Cr3PtN (Pm-3m)
functional: r2SCAN
remark: not the ground state; doubtful
crystal density: 10.98 g/cc
avg. NN distance rNN: 2.061 Å
lattice parameter along the a axis: 3.807 Å
mean Cr-site bond distance (CN = 2): 1.904 Å
experiment: a = 3.879 Å (experimental column of Table 9.1)

monoclinic AlInSiS (Cc, no. 9)
functional: PBEsol
remark: doubtful
static dielectric constant κ: 15.1

orthorhombic Fe4SbAs (Imma, no. 74)
functional: PET-OMat-S (machine-learned potential)
remark: without LO-TO splitting
highest-frequency Γ mode without LO–TO splitting: 268 cm-1

orthorhombic Ti5Pd (Cmmm, no. 65), uniaxial strain ∥ [100]: +3%, transverse dimensions constant
functional: PBEsol
remark: without LO-TO splitting
highest-frequency Γ mode without LO–TO splitting: 252 cm-1

tetragonal HfIr2Ga (I4/mmm, no. 139)
functional: r2SCAN
D(E) averaged from about 0.2 eV below to about 0.2 eV above EF: 0.205 states/eV per atom
mean Fermi velocity ⟨vF⟩: 9.349 10⁵ m/s

tetragonal Mg2LaZn2 (I4/mmm, no. 139)
functional: PBEsol
ΔEf: -0.21 eV/atom

cubic TaW2Mo (F-43m, no. 216)
functional: PET-OMAD-S (machine-learned potential)
ΔEf: -0.09 eV/atom

trigonal SrSnWO6 (P312, no. 149)
functional: HSE06
stiffness matrix element C33: 96.74 GPa
stiffness matrix element C44: 34.29 GPa
ν (Hill average): 0.306
longitudinal sound speed in the polycrystalline material: 4.979 km/s
vt (polycrystal): 2.634 km/s
elastic Debye temperature θD: 359.4 K

Ge (P43212), +1.5% biaxial strain in the (001) plane
functional: HSE06
computed VBM–CBM gap: 0.79 eV

cubic LiHfRhPb (F-43m, no. 216)
functional: BLYP
cell volume per atom: 18.3 Å^3/atom

cubic Ag3TaTe4 (P-43m, no. 215)
functional: mTASK
mh* (harmonic average over directions): 0.516 m_e

tetragonal Hg5SSe4 (I-4, no. 82)
functional: r²SCAN+D3(BJ)-ATM
cell volume per atom: 28.4 Å^3/atom